DFT results

When AlAuY (space group Pnma, No. 62) is calculated with DFT-r2SCAN, the volume per atom is 20.7 Å³ per atom.
When ZrBr2 (space group P63/mmc, No. 194) is calculated with r²SCAN+rVV10, the ρ_calc is 5.59 g/cm3, the ΔE vs. competing phases is -64 meV/atom and the cohesive energy per atom is 4.50 eV per atom. Measurements on ZrBr2 (phase not stated) find a density of 5 g/cm³.
When ZrCaF6 (space group P42/m, No. 84) is calculated with r²SCAN+rVV10, the volume per atom is 12.5 Å³ per atom.
When PI3·H2O (space group Cm) is calculated with r²SCAN+D4, the ΔE_f is -0.43 eV per atom.
We ran r²SCAN+rVV10 on MoO2Cl2·H2O (space group Pmn21) and found that its magnetic moment is 0.00 μB/atom.
When GaGdI (space group P-3m1, No. 164) is calculated with r²SCAN+rVV10, the ρ_calc is 6.72 g/cm3, the ΔE vs. competing phases is -77 meV/atom, the cohesive energy per atom is 4.13 eV per atom and the density of states at the Fermi level is 0.11 per eV per atom.
When Ta2CaO6 (space group Aea2, No. 41) is calculated with DFT-r2SCAN, the theoretical smallest valence-to-conduction band separation at the same k-point is 4.85 eV.
We ran r²SCAN+rVV10 on TiO7I2 (space group Cmc21, No. 36) and found that its magnetic moment is 0.00 μB/atom.
We ran evGW0 on SnCaN2 (space group Pna21, No. 33) and found that its theoretical band-gap energy is 2.74 eV. Experiment gives SnCaN2 (R-3m) a band gap of 2.3 eV (UV-vis diffuse reflectance).
We ran DFT-r2SCAN on Sr8Cs2S9 (space group R-3m, No. 166) and found that its volume per atom is 30.2 Å³ per atom.
We ran DFT-r2SCAN on Mn4MgS8 (space group R-3m, No. 166) (remark: the magnetic order is undecided) and found that its magnetic moment is 0.33 μB/atom.
When Li3Si (space group P2/m) is calculated with DFT-PBE, the volume per atom is 14.5 Å³ per atom.